Comparing methods with experiment: volume

Lu2(CN2)3 (R-3c)
- measured: 15.13 Å³/atom (293 K, diffraction)
- calculated, DFT-PBEsol: 15.07 Å³/atom
- calculated, CAM-B3LYP: 15.48 Å³/atom
- calculated, DFT (r2SCAN): 15.19 Å³/atom
- calculated, SevenNet-l3i5 (machine-learned potential): 15.34 Å³/atom
- calculated, DFT (LDA): 14.63 Å³/atom
- calculated, rev-vdW-DF2: 15.2 Å³/atom
- calculated, hybrid DFT (HSE06): 15.43 Å³/atom
- calculated, r²SCAN-L: 15.25 Å³/atom

NH4WCl6 (C2/c)
- measured: 17.64 Å³/atom (diffraction)
- calculated, r²SCAN+U+rVV10: 17.42 Å³/atom

TiTe (P63/mmc)
- measured: 20.34 Å³/atom (diffraction)
- calculated, DFT (r2SCAN): 23.18 Å³/atom
- calculated, r²SCAN+rVV10: 22.68 Å³/atom

MnVSbO6 (Pbcn)
- measured: 11.01 Å³/atom (diffraction)
- calculated, r²SCAN+U: 11.03 Å³/atom

LiGaGeO4 (R-3)
- measured: 12.41 Å³/atom (diffraction)
- calculated, DFT (r2SCAN): 12.42 Å³/atom

C6H18Cl4P2W (P21/c)
- measured: 11.71 Å³/atom (100 K, diffraction)
- calculated, r²SCAN+rVV10: 11.51 Å³/atom

Ti2Cu3 (I4/mmm)
- measured: 13.77 Å³/atom (diffraction)
- calculated, PET-OMat-S (machine-learned potential): 13.92 Å³/atom
- calculated, MACE-MPA-0 (machine-learned potential): 14.06 Å³/atom
- calculated, hybrid DFT (HSE06): 13.91 Å³/atom
- calculated, EAM (force field): 14.22 Å³/atom
- calculated, DFT-PBEsol: 13.37 Å³/atom
- calculated, DFT (r2SCAN): 13.64 Å³/atom
- calculated, SevenNet-l3i5 (machine-learned potential): 13.95 Å³/atom

downeyite (SeO2)
- measured: 14.58 Å³/atom (139 K, diffraction)
- measured: 14.65 Å³/atom (173 K, diffraction)
- measured: 14.75 Å³/atom (286 K, diffraction)
- calculated, DFT-PBEsol: 14.77 Å³/atom
- calculated, AM05: 15.83 Å³/atom
- calculated, DFT-PBE: 16.75 Å³/atom
- calculated, hybrid DFT (HSE06): 15.63 Å³/atom
- calculated, PBE0: 15.6 Å³/atom
- calculated, SCAN: 14.9 Å³/atom
- calculated, DFT (r2SCAN): 15.17 Å³/atom
- calculated, vdW-DF3-opt2: 14.58 Å³/atom